{"formula": "ReFeNi2 intermetallic", "sg": "Pmmm", "xc": "DFT-PBEsol", "remark": "not the ground state", "formation energy [eV/atom]": 0.0}
{"formula": "mercury magnesium selenide HgMgSe2", "sg": "P3m1", "xc": "PET-OMat-S (machine-learned potential)", "formation energy [eV/atom]": -0.7}
{"formula": "LiAlS2 (lithium aluminum disulfide)", "sg": "Pmmm", "xc": "PBE+D3(BJ)", "remark": "doubtful: it includes the strain energy of another functional's geometry", "formation energy [eV/atom]": -1.0}
{"formula": "SiGeO4", "sg": "F-43m", "xc": "DFT-PBE", "formation energy [eV/atom]": -2.0}
{"formula": "Ru2GeSi", "sg": "Fm-3m", "xc": "DFT (LDA)", "formation energy [eV/atom]": -0.5}
{"formula": "Ge2Ga2Te5", "sg": "Cm", "xc": "revPBE", "remark": "doubtful: it includes the strain energy of another functional's geometry", "formation energy [eV/atom]": -0.1}
{"formula": "SnSSe", "sg": "P3m1", "xc": "PBE+D3(BJ)", "formation energy [eV/atom]": -0.5}
{"formula": "Al4SbAs3", "sg": "P-43m", "xc": "DFT-PBEsol", "formation energy [eV/atom]": -0.3}
{"formula": "AlBNP", "sg": "P3m1", "xc": "rev-vdW-DF2", "formation energy [eV/atom]": -0.4}
{"formula": "AlAuNI", "sg": "R3m", "xc": "DFT (LDA)", "remark": "doubtful: it relaxed to a cell whose proportions differ from the given one's by over 8%", "formation energy [eV/atom]": -0.5}
{"formula": "Cu2InGaO4", "sg": "C2/m", "xc": "DFT (r2SCAN)", "formation energy [eV/atom]": -1.4}
{"formula": "tungsten molybdenum oxide WMoO6", "sg": "Cmmm", "xc": "LAK", "remark": "doubtful: it includes the strain energy of another functional's geometry", "formation energy [eV/atom]": -2.2}
{"formula": "CaSc2ZrO6", "sg": "I-42m", "xc": "DFT-PBEsol", "formation energy [eV/atom]": -3.3}
{"formula": "MnP-type MnAs", "sg": "Pnma", "expt.": "MnAs (P63/mmc): formation enthalpy -56.9 kJ/mol", "xc": "PET-OMat-S (machine-learned potential)", "remark": "not the ground state", "formation energy [eV/atom]": -0.3}
{"formula": "lead mercury sulfide Pb2HgS3", "sg": "P3m1", "xc": "DFT-PBE", "remark": "doubtful: it includes the strain energy of another functional's geometry", "formation energy [eV/atom]": -0.3}
{"formula": "TaWMoRu intermetallic", "sg": "F-43m", "xc": "AM05", "formation energy [eV/atom]": -0.1}
{"formula": "silver bismuth oxide AgBiO2", "sg": "R-3m", "xc": "DFT (r2SCAN)", "formation energy [eV/atom]": -0.7}
{"formula": "Al2Zn3Ge3N8", "sg": "Cmm2", "xc": "DFT (LDA)", "remark": "doubtful: it includes the strain energy of another functional's geometry", "formation energy [eV/atom]": -0.7}
{"formula": "normal spinel magnesium indate", "xc": "DFT (r2SCAN)", "formation energy [eV/atom]": -2.1}
{"formula": "rhombohedral barium metatitanate", "expt.": "BaTiO3 (P4mm): formation enthalpy -1659.8 kJ/mol (298 K)", "xc": "DFT-PBE", "formation energy [eV/atom]": -3.1}
{"formula": "Al3C2Si", "sg": "P63/mmc", "xc": "SevenNet-l3i5 (machine-learned potential)", "remark": "doubtful: it relaxed to a cell whose proportions differ from the given one's by over 8%", "formation energy [eV/atom]": 0.2}
{"formula": "Ga2InP2As", "sg": "Cm", "xc": "DFT (r2SCAN)", "formation energy [eV/atom]": -0.4}
{"formula": "Au3Cd intermetallic", "sg": "Fm-3m", "xc": "DFT (r2SCAN)", "formation energy [eV/atom]": -0.1}
{"formula": "barium calcium titanium oxide BaCaTi2O6", "sg": "P4/mmm", "xc": "DFT-PBE", "formation energy [eV/atom]": -3.1}